Calculated properties

Q: What does HSE give for Be3MgSe3Te (space group No. 25)?
A: The calculated band gap is 2.93 eV.

Task: estimate the HSE result for Rh2Ru (space group No. 164).
Answer: calculated band gap 0.00 eV

Task: estimate the LDA (VWN) result for RhRuFeGe (space group No. 216).
Answer: calculated band gap 0.00 eV

Q: What does SCAN+rVV10 give for WSrBa2O6 (space group No. 12)?
A: The calculated band gap is 3.28 eV.

Q: What does HSE give for PdAg (space group No. 123) ((3,3) superlattice)?
A: The calculated band gap is 0.00 eV.

Task: estimate the SCAN+rVV10 result for Al2GaN3 (space group No. 186) (biaxial ε∥ = -1%, (0001) plane).
Answer: calculated band gap 3.76 eV
In experiments on Al2GaN3 (alloy, P63mc), the band gap is 4.87 eV (film, optical transmittance and reflectance).

Q: What does r2SCAN+D3(BJ)+SOC give for Zn5CdTe6 (space group No. 156)?
A: The calculated band gap is 1.21 eV.

Q: What does AM05 give for Ag2ZrY (space group No. 38)?
A: The calculated band gap is 0.00 eV.